DFT results

1. CaAl2SiO6 (P21/c): an estimate of Ce³⁺'s light (r²SCAN+U ΔSCF and a learned potential's force constants) estimated Stokes shift for trivalent cerium 0.41 eV, estimated FWHM of each of the two Ce³⁺ emission bands at 300 K 262 meV
2. MgZrS3 (C2/m, monoclinic): DD-r²SCANH with spin-orbit coupling bandgap difference (lowest direct − fundamental, DD-r2SCANH) 0.11 eV
3. ordered MoSe0.5S1.5 (P3m1, trigonal): r²SCAN+rVV10 enthalpy of formation -0.9 eV/atom
4. Ac2FeAlO6 (R-3): HSE06 enthalpy of formation -3.1 eV/atom
5. Cs2SrF4 (I4/mmm, tetragonal): r²SCAN+rVV10 calculated direct band gap 6.48 eV
6. InPF6(11-20) (R-3, rhombohedral): r2SCAN ionization energy 7.8 eV
7. InAlO3 (Pna21): HISS calculated HISS band gap 5.06 eV, calculated Eg^dir − Eg (HISS) 0.01 eV
8. CsSc2S3 (P-3m1): PBEsol bulk modulus K 64 GPa
9. Li12InAl3Sb8 (P-4): r²SCAN+rVV10 hydrogenic donor ionization energy ED 29.5 meV, effective Bohr radius of a hydrogenic donor 17.5 Å, ε_static (point-charge screening) 13.8
10. thortveitite-type Cd2V2O7: r2SCAN calculated E_gap 2.9 eV
11. InPS4 (I-4): r2SCAN bulk modulus K 22 GPa
12. Ba2PdHfO5 (P4/mmm): HSE06 calculated E_gap 3.3 eV
13. Li2C2 (Immm, orthorhombic): r2SCAN net magnetic moment μ 0.0 μ_B/atom
14. K3PtO4 (I4/mmm): r2SCAN ΔE for O2 release 1.81 eV per molecule, weight fraction released as O2 in the first step 2.1 %
15. TaNi12Si3 (Im-3m, cubic): r2SCAN enthalpy of formation -0.4 eV/atom
16. GaGe31 (I-43m), no spin: r2SCAN V/N 23 Å³ per atom
17. FeNiB (C2, monoclinic): r2SCAN bulk modulus K 241 GPa
18. HgCdSO3F4 (P21): HSE06+D3 enthalpy of formation -1.6 eV/atom
19. ScVO3 (R-3, rhombohedral): r2SCAN V/N 11 Å³ per atom
20. NaLi11Cu5AuSn6 (P3m1, trigonal): r²SCAN+rVV10 net magnetic moment μ 0.0 μ_B/atom
21. RaNi2B2 (Cmcm, orthorhombic): r2SCAN modulus of rigidity (G) 35 GPa, Young modulus 92 GPa
22. MgHfTaN3 (R3m, rhombohedral): r2SCAN net magnetic moment μ 0.0 μ_B/atom
23. CsTi24N27 (P-31m, trigonal): r2SCAN calculated E_gap 0.0 eV
24. V2Ru(110) (I4/mmm, tetragonal): r2SCAN E_vac − EF 4.6 eV
25. In2GaAlAs4 (Pc, monoclinic): r2SCAN calculated density 5.11 g/cm³, energy above the convex hull of competing phases 13 meV atom⁻¹, E_coh 3.29 eV/atom
26. OsInGa2 (P42/mnm): r²SCAN+rVV10 calculated density 9.73 g/cm³, energy above the convex hull of competing phases 59 meV atom⁻¹, E_coh 4.47 eV/atom, N(EF) 0.01 per eV per atom
27. CsPrF4 (Pnma, orthorhombic): HSE06 (remark: 4f levels left out) calculated direct band gap 9.07 eV
28. Ca4(CN2)N2 (Pnma, orthorhombic): HSE06 calculated E_gap 2.9 eV
29. LaOS (Cmce, orthorhombic): r2SCAN net magnetic moment μ 0.0 μ_B/atom
30. Ga19SbAs20 (I-4, tetragonal): r²SCANh V/N 23 Å³ per atom
31. VP2O7 (P212121, orthorhombic): r2SCAN net magnetic moment μ 0.1 μ_B/atom
32. K2CdH4(102) (Pnma, orthorhombic): r2SCAN γ_surf 0.3 J/m²